Calculated properties

r2SCAN gives YbAg2 [Imma, #74] a formation enthalpy of -0.30 eV/atom.
r2SCANh gives LiAlSe2 [I-42d, #122] a formation enthalpy of -1.30 eV/atom.
r2SCAN predicts that FeBO3 [P6322, #182] has a D_calc of 4.18 g/cc, an E_compound − E_competing phases of 66 meV/atom and an E_coh of 5.92 eV/atom. When FeBO3 (trigonal, R-3c) is measured, the density is 4.28 g/cm³ (298 K, X-ray density).
r2SCAN gives Rh3H8 [Cmmm] a formation enthalpy of 0.18 eV/atom.
HSE06 gives NaMgH3 [Pm-3m, #221] a theoretical lowest direct bandgap of 6.17 eV.
HSE06+D3 gives Bi2Se3 [C2/m, #12] a theoretical lowest direct bandgap of 1.31 eV and a D_calc of 7.80 g/cc. Experiment gives Bi2Se3 (tetradymite, R-3m) a density of 7.51 g/cm³. Experiment gives Bi2Se3 (trigonal layered, R-3m) a band gap of 0.2 eV (optical measurement).
r2SCAN gives Fe3Ir3Ga2 [R-3m] a D_calc of 13.80 g/cc, an E_compound − E_competing phases of 16 meV/atom, an E_coh of 5.44 eV/atom and a DOS(EF) of 0.25 per eV per atom.
r2SCAN gives CaZrCoSi [Pmc21] a cell volume per atom of 21.7 Å3/atom.
r2SCAN+U predicts that Fe3CrO6 [Cm, #8] has a formation enthalpy of -1.80 eV/atom.
r2SCAN gives Li2CoOSe [I4/mmm, #139] a formation enthalpy of -1.31 eV/atom.
r2SCAN predicts that W2Ge [I4/mcm, #140] has a D_calc of 15.97 g/cc, an E_coh of 6.27 eV/atom and a DOS(EF) of 0.71 per eV per atom.
PBE predicts that YNi2Si2 [I4/mmm, #139] has a formation enthalpy of -0.86 eV/atom.